HSE06 predicts that Lu$_{17}$Ga$_{18}$ZrO$_{53}$N (space group P3m1) has a calculated band gap E$_g$ of 3.45 eV.

Experimentally, CoTe2 (Pnnm) has a volume of 21.60 Å³/atom (diffraction). r2SCAN+rVV10 gives pyrite-type cobalt ditelluride a mean atomic volume of 21.2 Å^3/atom.

r²SCAN predicts that the (10$\bar{1}$0) surface plane of NiAs-type vanadium monophosphide has a surface energy of 1.60 J/m2.

HSE06 gives Mg$_9$W$_{12}$(OH)$_2$S$_{24}$Br$_{16}$ (space group P3) a calculated band gap E$_g$ of 2.06 eV.